Calculated properties

formula & symmetry & system & functional & remark & result & measured \\
\hline
BaYb2CuO5 & Pnma & - & revPBE & - & magnetic moment 0.11 μB/atom & - \\
NaB3O5 & P21/c & - & PBE+D3 & - & volume 11.2 Å³/atom & volume 11.12 Å³/atom (diffraction) \\
Mg10Si3O14(OH)4 & Pnn2 & - & DFT (PBE) & - & elastic constant C33 258 GPa; elastic constant C44 79.4 GPa; elastic constant C66 78.4 GPa & - \\
C14 TiCr2 & P63/mmc & - & DFT (PBEsol) & - & volume 13.0 Å³/atom & volume 14.05 Å³/atom (diffraction) \\
trigonal CaI$_2$ (calcium iodide) & P$\bar{3}$m1, No. 164 & - & OFR2 & - & volume 39.9 Å³/atom & - \\
cubic GdB$_6$ (gadolinium hexaboride) & Pm$\bar{3}$m, No. 221 & - & BEEF-vdW & in its own antiferromagnetic order & magnetic moment 0.00 μB/atom & - \\
santarosaite (copper metaborate) & - & - & hybrid DFT (HSE06) & - & formation energy -2.07 eV/atom & - \\
bixbyite-type thulium sesquisulfide & - & - & r²SCAN+D4 & - & formation energy -2.42 eV/atom & - \\
orthorhombic beryllium silicon nitride & - & - & DFT-LDA & - & lattice constant a 4.936 Å; lattice constant b 5.694 Å; lattice constant c 4.637 Å & a = 2.869, c = 4.668 Å (mean value; basic cell, superstructure ignored, on the paper's own axes) \\
hexagonal CsMnBr$_3$ (cesium manganese tribromide) & P6$_3$/mmc, No. 194 & - & BEEF-vdW & - & bulk modulus 12 GPa & - \\
β-disodium disulfide & - & - & LAK & - & calculated band gap 1.88 eV & - \\
perovskite YTiO$_3$ & Pnma, No. 62 & - & BEEF-vdW & - & elastic constant C33 274 GPa; elastic constant C44 69.5 GPa; elastic constant C66 91.6 GPa & - \\
tetradymite-type Sb$_2$Te$_2$Se & - & - & vdW-DF2 & - & formation energy -0.16 eV/atom & - \\
BeSO4 & I-4 & - & DFT (r2SCAN) & - & lattice constant a 4.502 Å & a = 4.493, c = 6.894 Å (tetragonal) \\
monoclinic ZrS$_3$ (zirconium trisulfide) & P2$_1$/m, No. 11 & - & BLYP & it relaxed far from the starting structure; the highest polar mode's & TO phonon at Γ 499 cm⁻¹ & - \\
half-Heusler ZrCoSb & - & - & rev-vdW-DF2 & - & calculated least direct gap 1.75 eV & - \\
orthorhombic Ag$_2$VI$_3$O$_{11}$ & Pbca, No. 61 & - & PBE0 & - & calculated least direct gap 3.48 eV & - \\
cubic barium fluoride & - & geometry optimized with r2SCAN & RPA & - & bulk modulus 61 GPa & bulk modulus 57 GPa (cubic, polycrystal, 293 K) \\
orthorhombic Ba$_3$GeS$_5$ & Pnma, No. 62 & lattice parameters and atomic positions from r2SCAN+rVV10 & an optimally tuned hybrid with spin-orbit coupling & - & calculated band gap 3.88 eV & band gap 3.0 eV (orthorhombic, single crystal) \\
Magnéli phase W$_{10}$O$_{29}$ & - & - & PBE+D3 & D3 may have made this false & magnetic moment 0.00 μB/atom & - \\
alpha-Al2O3 & R-3c & - & B3LYP & - & electronic permittivity 3.00 & electronic permittivity 3.1 (single crystal, 300 K) \\
trigonal Pb$_5$Ge$_3$O$_{11}$ (lead germanate) & P3, No. 143 & - & r²SCAN+D3 & - & formation energy -1.58 eV/atom & - \\
NaMgF3 & Pnma & - & rev-vdW-DF2 & - & lattice constant a 5.533 Å; lattice constant b 7.699 Å; lattice constant c 5.373 Å & a = 5.484, b = 7.651, c = 5.345 Å (200 K, diffraction, on the paper's own axes) \\
orthorhombic ScSI & Pmmn, No. 59 & - & PBE0 & - & formation energy -1.87 eV/atom & - \\
double perovskite Ba2MgWO6 & Fm-3m & - & RPBE & of the electrons alone, at long wavelengths & refractive index 2.11; birefringence 0.000 & - \\
m-zirconium oxide & - & - & r²SCAN0, Reuss's bound, as under hydrostatic pressure & - & bulk modulus 187 GPa & bulk modulus 210 GPa (ZrO2 type, 7-coordinated) \\
fluorite-type yttrium dihydride & - & - & rev-vdW-DF2 & - & formation energy -0.77 eV/atom & formation enthalpy -54 kcal/mol (298.15 K) \\
tetragonal KAg$_2$SbS$_4$ & I$\bar{4}$2m, No. 121 & - & HSE06+D3 & - & lattice constant a 6.829 Å; lattice constant c 8.206 Å & a = 6.886, c = 8.438 Å (crystal structure determination) \\
defect pyrochlore silver antimonate & - & - & MS2 & - & formation energy -1.00 eV/atom & - \\
TbMnO3 & Pnma & - & PBE+U & - & highest phonon at Γ with LO-TO splitting 637 cm⁻¹ & - \\
211 MAX phase Ta$_2$AlC & - & - & rVV10 & - & volume 14.6 Å³/atom & - \\
cubic Na$_3$Si$_{17}$ & Fd$\bar{3}$m, No. 227 & - & optB88-vdW & - & longitudinal speed of sound 7.70 km/s; transverse speed of sound 4.47 km/s; Debye temperature 542 K & Debye temperature 575 K (type-II clathrate, calorimetric, heat capacity) \\